Simulation summary

WMoO<sub>4</sub> (tungsten molybdenum oxide) in Cm, P = 2 GPa / PBE+D3(BJ) / longest distance from Mo to its first shell of neighbours 2.056 Å / change in volume -3.077 %
In<sub>5</sub>Al<sub>2</sub>N<sub>7</sub> (indium aluminum nitride) in C2, (001) biaxial strain, ε = +1.6% / GFN1-xTB (tight binding) / energy relative to the unstrained cell 3.100 meV/atom / mean in-plane stress, positive in tension 1.942 GPa
SnZrSe3 in R3m / r2SCAN / volume 30 Å³/atom
Ga<sub>2</sub>AlP<sub>3</sub> (gallium aluminum phosphide) in I-4m2 / PBEsol / volume 20 Å³/atom
Hf<sub>2</sub>N<sub>2</sub>O in I4/mmm / PBE / volume 17 Å³/atom
Sr<sub>2</sub>NbTiO<sub>6</sub> (strontium niobium titanium oxide) in I4/m / PBEsol / elastic constant C33 360.1 GPa / elastic constant C44 36.88 GPa / Poisson's ratio (Hill average) 0.325 / longitudinal speed of sound in a polycrystal 7.020 km/s / transverse speed of sound in a polycrystal 3.576 km/s / elastic Debye temperature 516.5 K
TaVS<sub>5</sub> (tantalum vanadium sulfide) in Pm / PET-MAD-S 1.6 (machine-learned potential) / volume 21 Å³/atom
Au<sub>8</sub>O<sub>3</sub>S in P-42m, (001) biaxial strain, ε = +1.6% / PBEsol / hole mass (harmonic mean over directions) 0.268 m_e / energy relative to the unstrained cell 0.463 meV/atom / mean in-plane stress, positive in tension 0.260 GPa
In<sub>2</sub>GaAl<sub>2</sub>As<sub>5</sub> (indium gallium aluminum arsenide) in R3m, (11-20) biaxial strain, ε = -3% / CHGNet 0.3.0 (machine-learned potential) / volume 25 Å³/atom
Ga<sub>3</sub>P<sub>2</sub>As in Cc / PBE0@PBE / computed band gap 2.8 eV
Ta<sub>2</sub>CrB<sub>2</sub> (tantalum chromium boride) in P4/mbm / PET-OMat-S (machine-learned potential) / volume 11 Å³/atom
CsPbIClBr in Pmmm, shear strain of +3% between the [010] and [100] directions / HSE06@PBE / computed smallest direct gap 1.905 eV
LaLuTaNbO8 in P2, -2% biaxial strain in the (010) plane / LAK / hole mass (harmonic mean over directions) 2.050 m_e
CsCu<sub>3</sub>S<sub>2</sub> (cesium copper sulfide) in P-3m1, uniaxial strain ∥ [1-100]: -1.5% / PBE / lattice constant a 5.362 Å / lattice constant c 6.789 Å / density 3.770 g/cm³ / mean distance to the nearest neighbour 2.419 Å / shortest distance from Cs to its first shell of neighbours 3.622 Å / longest distance from Cs to its first shell of neighbours 3.635 Å
MgZn<sub>5</sub>O<sub>6</sub> (magnesium zinc oxide) in P3m1, (10-10) biaxial strain, ε = -0.8% / vdW-DF (remark: doubtful: the differences between the cells may be largely numerical noise or rounding) / mean electron effective mass 0.22 m_e
calcite-type ZnCO<sub>3</sub>, +1.5% biaxial strain parallel to (0001), zero out-of-plane strain / PBEsol (remark: without LO-TO splitting) / highest zone-center phonon frequency 1383 cm-1; vs lab value: unstrained ZnCO3 (R-3c): highest zone-centre phonon = 1408 cm⁻¹ (powder, Raman)
Al<sub>4</sub>AsSb<sub>3</sub> in R3m / PBEsol / formation energy -0.2 eV/atom
Cd<sub>6</sub>S<sub>5</sub>Se in P3m1 / PW91 / hole mass (harmonic mean over directions) 0.398 m_e
WMo<sub>2</sub>VSe<sub>8</sub> (tungsten molybdenum vanadium selenide) in Pmm2 / GFN1-xTB (tight binding) (remark: doubtful: it relaxed to a cell whose proportions differ from the given one's by over 8%) / volume 19 Å³/atom
WMoS<sub>4</sub> (tungsten molybdenum sulfide), 2D form, ε<sub>biax</sub> = +0.75% in plane / HSE06 / electron affinity 4.1 eV
DyBi2O4F in P4/mmm / SevenNet-l3i5 (machine-learned potential) / lowest optical phonon at the zone centre (negative if imaginary) -64.44 cm⁻¹
cubic Na<sub>3</sub>SbS<sub>4</sub>, uniaxial strain ∥ [111]: -1% / PBEsol / static dielectric constant 13
In3AsSb2 in I-4m2 / SCAN / volume 32 Å³/atom
In<sub>2</sub>GaAlN<sub>4</sub> (indium gallium aluminum nitride) in Cm / HSE06@PBE / computed band gap 1.7 eV